| Compound | Symmetry | System | lab value | Method | Result |
|---|---|---|---|---|---|
| Cs2V2O5 | C2/m, #12 | - | - | r²SCAN | net magnetization 0.00 Bohr magnetons per atom |
| Na2MnTe2 | Ibam, #72 | - | - | r2SCAN+rVV10 | mean atomic volume 28.7 Å³/atom |
| Tl2PbBr6 | P21/c, #14 | spin polarization neglected | - | HSEsol | ΔEf -0.69 eV per atom |
| Zr5NiSn3 | P63/mcm, #193 | - | - | r²SCAN | ΔEf -0.61 eV per atom |
| (CH4O)2(Br2) | P21/c, #14 | - | - | r2SCAN+D4 | theoretical density 2.03 g/cm^3; energy relative to competing phases 209 meV atom⁻¹ |
| Sc6FeSb2 | P-62m | - | - | r²SCAN | maximum atomic magnetic moment μ_max 2.38 Bohr magnetons; magnetization 0.05 T; magnitude of the spin polarization at the Fermi level 56 % |
| Ba3Sc4F18 | R3, #146 | spin polarization neglected | - | r²SCAN | mean atomic volume 14.8 Å³/atom |
| β-NaFeO2-type magnesium silicon nitride | - | - | band gap = 5.6 eV (wurtzite-type superstructure, orthorhombic, powder, X-ray absorption and emission spectroscopy) | DD-r2SCANH | computed Eg 6.60 eV |